Computed values

formula & space group & case & lab value & theory & remark & maximum zone-center phonon frequency (no LO-TO splitting) [1/cm] \\
\hline
N4Nb2TaTi & #166 & - & - & MACE-MPA-0 (machine-learned potential) & without LO-TO splitting & 529 \\
HfSSe & P3m1 & -1.5% uniaxial strain along [0001] & - & rev-vdW-DF2 & without LO-TO splitting & 301 \\
LaO6Ti2Y & #121 & - & - & MACE-MPA-0 (machine-learned potential) & without LO-TO splitting & 586 \\
AlIn2P2Sb & #44 & - & - & PET-OMAD-S (machine-learned potential) & without LO-TO splitting & 374 \\
K3NbO9Ta2 & #123 & applied [100]–[001] shear of +2.25% & - & SevenNet-l3i5 (machine-learned potential) & without LO-TO splitting & 786 \\
Hg4SSe2Te & #38 & - & - & LDA & without LO-TO splitting & 245 \\
rock-salt BaS & #225 & +2% axial strain along [001] at fixed cross-section & unstrained BaS (Fm-3m): highest zone-centre phonon = 150 cm⁻¹ (infrared reflection TO mode) & PBE & without LO-TO splitting & 139 \\
CaO6SrZr2 & #123 & - & - & SevenNet-0 (machine-learned potential) & without LO-TO splitting & 793 \\
F4PbSr & #166 & - & - & PBEsol & without LO-TO splitting & 304 \\
BaN2Ni2O8 & #148 & - & - & CHGNet 0.3.0 (machine-learned potential) & without LO-TO splitting & 1219 \\
As2Ga2InP & #156 & uniaxial strain ε = +1% along [11-20] & - & PET-OMat-S (machine-learned potential) & without LO-TO splitting & 312 \\
beta-Li3O4P & #31 & - & highest zone-centre phonon = 1093 cm⁻¹ (powder, infrared absorption) & PBEsol & without LO-TO splitting & 1025 \\
zinc-blende AlP & F-43m & - & zone-centre TO phonon = 54.5 meV, or 440 cm⁻¹ (zincblende) & RPBE+D3 & without LO-TO splitting & 434 \\
Co4Fe2InSi & #166 & - & - & MACE-MPA-0 (machine-learned potential) & without LO-TO splitting & 364 \\
MgO4OsSr & #107 & - & - & MACE-MPA-0 (machine-learned potential) & without LO-TO splitting & 829 \\
wurtzite CdTe & - & - & CdTe (F-43m): highest zone-centre phonon = 141 cm⁻¹ (Raman scattering) & PBE & without LO-TO splitting & 135 \\
MnVBi2Br2 & Pm & - & - & SevenNet-0 (machine-learned potential) & not the ground state; without LO-TO splitting & 214 \\
LaSSbZn & #129 & - & - & PBE & without LO-TO splitting & 287 \\
GeS & - & nanosheet, +1.5% in-plane biaxial strain & - & PBE & without LO-TO splitting & 338 \\
TiCr3O6 & R3 & - & - & PBEsol & without LO-TO splitting & 609 \\
Br2Li4Se2Sr & #123 & - & - & PET-MAD-S 1.6 (machine-learned potential) & without LO-TO splitting & 444 \\
Mo2S3Se & #156 & applied [11-20]–[0001] shear of +3.6% & - & PET-OMAD-S+D3(BJ) (machine-learned potential) & without LO-TO splitting & 461 \\
InGaSb2 & P3m1 & +4.5% shear strain between [11-20] and [1-100] & - & r²SCAN & without LO-TO splitting & 208 \\
Ba2RuNbO6 & Fm-3m & - & - & SevenNet-l3i5 (machine-learned potential) & without LO-TO splitting & 687 \\
Al3InSb4 & #215 & - & - & PBE & without LO-TO splitting & 311 \\
GeSi & #166 & uniaxial strain ε = -2% along [11-20] & Si0.5Ge0.5 (diamond-type random alloy, Fd-3m): highest zone-centre phonon = 490 cm⁻¹ (film, 300 K, Raman scattering) & PBE & without LO-TO splitting & 460 \\
L21 FeRu2Si & - & - & - & MACE-MPA-0 (machine-learned potential) & without LO-TO splitting & 293 \\
KNbSe3 & R3m & - & - & PBE & without LO-TO splitting & 261 \\
anatase (O2Ti) & - & applied [100]–[001] shear of +4.5% & unstrained O2Ti (anatase, I41/amd): highest zone-centre phonon = 639 cm⁻¹ (powder, Raman) & GFN1-xTB (tight binding) & without LO-TO splitting & 551 \\
B3AlIn2N6 & P31m & - & - & SevenNet-l3i5 (machine-learned potential) & without LO-TO splitting & 1091 \\
Al5As3PSb & #160 & - & - & GFN1-xTB (tight binding) & without LO-TO splitting & 409 \\
AgCrTe2 & #160 & (0001) biaxial strain, ε = +2% & - & SevenNet-l3i5 (machine-learned potential) & without LO-TO splitting & 189 \\